First-principles data

crystal; space group; method; remark; result; lab value
GdNi; Cmcm; revPBE+D3; -; "lattice parameter a 3.635 Å; lattice parameter b 10.083 Å; c-axis length 4.204 Å"; a = 3.778, b = 10.334, c = 4.238 Å (295 K, on the paper's own axes)
Tl6SI4; P4/mnc, #128; revPBE; it relaxed far from the starting structure; "lattice parameter a 10.168 Å; c-axis length 10.295 Å"; a = 9.176, c = 9.588 Å (293 K, diffraction)
niobium (Nb); Im-3m, #229; GGA-PBE; -; lattice parameter a 3.309 Å; a = 3.3 Å (bcc, 273 K)
manganese silicide (Mn15Si26); I-42d, #122; BLYP; -; "lattice parameter a 5.572 Å; c-axis length 66.194 Å"; a = 5.531, c = 65.311 Å (tetragonal)
Li2In2GeS6; Cc; GGA-PBEsol; -; "lattice parameter a 12.158 Å; lattice parameter b 7.089 Å; c-axis length 12.120 Å; interaxial angle β 110.38 °"; a = 12.165, b = 7.084, c = 12.131 Å (single crystal, 296 K, single-crystal diffraction, on the paper's own axes)
WCl4; C2/m; r2SCAN+rVV10; -; "lattice parameter a 11.727 Å; lattice parameter b 6.435 Å; c-axis length 8.112 Å; interaxial angle β 131.33 °"; a = 11.782, b = 6.475, c = 8.062 Å (single crystal, single-crystal X-ray diffraction, on the paper's own axes)
neodymium aluminate perovskite; R-3c, #167; revPBE+D3; -; "lattice parameter a 5.346 Å; c-axis length 12.914 Å"; a = 5.322, c = 12.929 Å (neutron powder diffraction)
intermetallic CaZn2; Imma, #74; r2SCAN0; -; "lattice parameter a 4.594 Å; lattice parameter b 7.367 Å; c-axis length 7.518 Å"; a = 4.591, b = 7.337, c = 7.667 Å (on the paper's own axes)
pyrite iron disulfide; -; MS2; -; lattice parameter a 5.429 Å; a = 5.417 Å (diffraction)
rocksalt potassium fluoride; -; r2SCANh; -; lattice parameter a 5.310 Å; a = 5.351 Å (rock salt)
Zn2MoO4(SeO3); P2_1, #4; GGA-PBE; -; "lattice parameter a 5.185 Å; lattice parameter b 8.714 Å; c-axis length 7.405 Å; interaxial angle β 98.86 °"; -
zirconium tetrachloride (ZrCl4); P2/c, #13; MS2; -; "lattice parameter a 6.656 Å; lattice parameter b 7.782 Å; c-axis length 6.286 Å; interaxial angle β 107.85 °"; a = 6.361, b = 7.407, c = 6.256 Å (X-ray diffraction, on the paper's own axes)